Computed values

(10$\bar{1}$) Tl$_{2}$Sn$_{2}$S$_{5}$ surface (C2/c) by r2SCAN+rVV10 => surface energy 0.4 J/m2
Li2SrSiTe4 (I-42m) by AFQMC on cohesion (with the RPA's size correction) => cohesive energy by AFQMC 3.41 eV per atom, share of the cohesive energy that comes from correlation 38 %
LiYAsH (P4/nmm) by r2SCAN+rVV10 => density 4.19 g/cm³, energy above competing phases 83 meV/atom, cohesive energy 3.91 eV/atom, states at Fermi level 0.02 per eV per atom
CaAg$_{9}$Al$_{2}$ (I4$_{1}$/amd) by r²SCAN => formation energy -0.1 eV/atom
SrCaGe (Pnma) by r²SCAN => net magnetic moment 0.0 μB/atom
(101) MnFeSi$_{2}$ surface (P2$_{1}$) by r²SCAN => surface energy 1.9 J/m2
CeCrN2 (cerium chromium nitride) (Pnma), (112) facet by r²SCAN => surface energy 1.5 J/m2
intermetallic PaPd2Sn(100) surface (Fm-3m) by r²SCAN => work function 4.1 eV
Bi$_{2}$SeS$_{2}$ (Pnma) by Slack's formula on rev-vdW-DF2's elastic constants => lattice thermal conductivity at 300 K by Slack's formula 1.0 W/(m K); vs lab value: thermal conductivity = 0.87 W/(m K) (polycrystal, 99% dense, 295 K, less the electrons' part, laser flash)
POBr2F (Pnma) by HSE06+D3 => net magnetic moment 0.0 μB/atom
cryolite-type Na$_{3}$ScCl$_{6}$ by r2SCAN+rVV10 => volume 23 Å³/atom
BaGa$_{2}$Te$_{4}$ (P4/nbm) by r2SCAN+rVV10 => bulk modulus 26 GPa